According to r2SCAN+rVV10, a 2D sheet of ordered GaSe₀.₇₅S₀.₂₅ in C2/m (2L) has a mean electron effective mass of 0.27 m_e.
According to PBEsol, TiTaN in P3m1 has an elastic constant C33 of 462.4 GPa, an elastic constant C44 of 119.1 GPa and a Poisson's ratio (Hill average) of 0.274.
According to PBEsol, a Cu dopant on a B site in wurtzite boron nitride (1 of 24 replaced) has a substitution energy of 8.2 eV.
According to r²SCAN, the (101) face of Y₅CuGa₄ in P4/mmm (thickness t = 6.8 Å) has a density of states within about 0.2 eV of the Fermi level of 0.681 states/eV per atom.
According to HSE06, Pb₃CdSSe₃ in Cm has a volume of 27 Å³/atom.
According to r2SCAN+D3(BJ), the (010) surface of In3Ga2As3Sb2 in Imm2 (8.7 Å film) has an ionization energy of 4.7 eV.
According to r²SCAN, Cd substituting for W in SrWO4 in C2/c (1 in 4) has a lattice constant a of 7.809 Å, a lattice constant b of 12.15 Å, a lattice constant c of 5.587 Å, a mean distance from the doped site to its 4 nearest neighbours of 2.177 Å and a change in volume per atom of 2.701 %.
According to HSE06, ordered Sn₀.₅Ge₀.₅ in P6₃/mmc has a calculated band gap of 0.0 eV.
At the HSE06+D3 level, a 2D sheet of RhSbSe₄ in C2/m (2L) shows a calculated smallest direct gap of 1.565 eV.
At the M11 level, Ga-site Pb (Pb_{Ga}) (next to 4 P) in Ga₃Al₄P₆As in R3m (1 of 9 replaced) (remark: doubtful: the step to a band edge, which was taken from another method's bands, may not hold here) shows a calculated gap between filled and empty levels of 4.150 eV.
At the LDA level, a sheet of Sb4S3Se3 in Pmc21 (2 layers) shows a mean electron effective mass of 0.23 m_e.
According to r²SCAN, B-site Se (Se_{B}) in W₂B (tungsten hemiboride) in I4/mcm (1 of 8 replaced) has a substitution energy of 4.3 eV.
At the r²SCAN level, the (001) face of HfTiN in C2/m (thickness t = 4.8 Å) (remark: doubtful: the average over energy may be far from the value at the Fermi level itself, and can even change the other way) shows a density of states within about 0.2 eV of the Fermi level of 0.690 states/eV per atom.
According to r²SCAN, the (100) surface of Rb2AuCuTe2 in C2/m (8.0 Å film) has a calculated band gap of 1.7 eV.
At the PBEsol level, the (100) face of Co₂Ge₃O₈ in C2/m (thickness t = 14.3 Å) shows a surface energy of 0.5 J/m2.
According to B1WC, wurtz-stannite MgCu₂SiS₄ has a calculated widest gap near the Fermi level of 2.957 eV and a calculated gap between filled and empty levels of 2.957 eV. Measurements on MgCu2SiS4 (Pmn21) find an optical gap of 3.2 eV (at an unstated temperature, by diffuse reflectance).